Ru3Al [Pm-3n] | DFT (PBEsol) | density 9.982 g/cm³ | mean distance to the nearest neighbour 2.465 Å | lattice constant a 4.789 Å | mean distance from the Ru site to its 14 nearest neighbours 2.783 Å
chalcopyrite copper indium disulfide [I-42d] | DFT (PBEsol) | density 4.844 g/cm³ | mean distance to the nearest neighbour 2.334 Å | lattice constant a 5.484 Å | lattice constant c 11.05 Å | mean distance from the In site to its 4 nearest neighbours 2.487 Å [experimental value: density 4.71 g/cm³ (chalcopyrite), a = 5.52, c = 11.06 Å (chalcopyrite)]
rock-salt zirconium(IV) carbide | DFT (PBEsol) | density 6.737 g/cm³ | mean distance to the nearest neighbour 2.335 Å | lattice constant a 4.669 Å | mean distance from the Zr site to its 6 nearest neighbours 2.335 Å [experimental value: density 6.6 g/cm³ (cubic, 293 K), a = 4.688 Å]
CoSn [Pm-3m] | DFT (PBEsol) | density 9.865 g/cm³ | mean distance to the nearest neighbour 2.688 Å | lattice constant a 3.104 Å | mean distance from the Sn site to its 8 nearest neighbours 2.688 Å
chalcopyrite LiInTe2 [I-42d] | DFT (PBEsol) | density 4.826 g/cm³ | mean distance to the nearest neighbour 2.746 Å | lattice constant a 6.419 Å | lattice constant c 12.59 Å | mean distance from the Li site to its 4 nearest neighbours 2.729 Å [experimental value: density 4.87 g/cm³ (tetragonal), a = 6.398, c = 12.46 Å (chalcopyrite)]
In2AlN3 [I-4m2] | DFT (PBEsol) | density 6.062 g/cm³ | mean distance to the nearest neighbour 2.037 Å | lattice constant a 3.371 Å | lattice constant c 14.40 Å | mean distance from the N site to its 4 nearest neighbours 2.074 Å
Hf2Ni2SnGe [P-4m2] | DFT (PBEsol) | density 10.69 g/cm³ | mean distance to the nearest neighbour 2.551 Å | mean distance from Sn to its 4 nearest neighbours 2.593 Å | mean distance from Ge to its 4 nearest neighbours 2.529 Å
rock-salt PbTe [Fm-3m], +1% biaxial strain in the (001) plane | DFT (PBEsol) | density 8.154 g/cm³ | mean distance to the nearest neighbour 3.219 Å | shortest distance from Te to its first shell of neighbours 3.219 Å | longest distance from Te to its first shell of neighbours 3.254 Å | strain normal to the (001) plane -0.075 % [experimental value: unstrained PbTe (cubic, Fm-3m): density 8.2459 g/cm³]
TaTiC2 [P-6m2] | r2SCAN meta-GGA | density 8.360 g/cm³ | mean distance to the nearest neighbour 2.110 Å | lattice constant a 3.654 Å | lattice constant c 4.343 Å | mean distance from the Ti site to its 5 nearest neighbours 2.134 Å
ordered Mg0.5Hg0.5Se [R3m] | DFT (PBEsol) | density 5.771 g/cm³ | mean distance to the nearest neighbour 2.598 Å | lattice constant a 4.293 Å | lattice constant c 20.71 Å | mean distance from the Hg site to its 4 nearest neighbours 2.651 Å
InGa2N3 [P3m1] | DFT (PBEsol) | density 6.454 g/cm³ | mean distance to the nearest neighbour 1.968 Å | lattice constant a 3.290 Å | lattice constant c 8.131 Å | mean distance from the Ga site to its 4 nearest neighbours 1.980 Å
lead monosulfide [P6_3/mmc] | DFT (PBEsol) | density 6.342 g/cm³ | mean distance to the nearest neighbour 2.853 Å | lattice constant a 4.941 Å | lattice constant c 5.927 Å | mean distance from the Pb site to its 4 nearest neighbours 2.880 Å [experimental value: PbS (rock salt, Fm-3m): density 7.6 g/cm³ (300 K)]
AuCu3-type lanthanum tristannide | DFT (PBEsol) | density 7.733 g/cm³ | mean distance to the nearest neighbour 3.350 Å | lattice constant a 4.737 Å | mean distance from Sn to its 12 nearest neighbours 3.350 Å [experimental value: a = 4.774 Å (quoted from Gambino et al.)]
rock-salt strontium monoselenide, -2.4% uniaxial strain along [110] | DFT (PBEsol) | density 4.706 g/cm³ | mean distance to the nearest neighbour 3.079 Å | shortest distance from Sr to its first shell of neighbours 3.079 Å | longest distance from Sr to its first shell of neighbours 3.102 Å | mean transverse strain 0.654 % [experimental value: unstrained SrSe (Fm-3m): density 4.54 g/cm³]
PbSnSe2 [R-3m] | DFT (PBEsol) | density 7.343 g/cm³ | mean distance to the nearest neighbour 2.997 Å | lattice constant a 4.259 Å | lattice constant c 20.89 Å | mean distance from the Sn site to its 6 nearest neighbours 2.980 Å
AlGaP2 [P-4m2] | DFT (PBEsol) | density 3.246 g/cm³ | mean distance to the nearest neighbour 2.361 Å | mean distance from Ga to its 4 nearest neighbours 2.361 Å | mean distance from Al to its 4 nearest neighbours 2.363 Å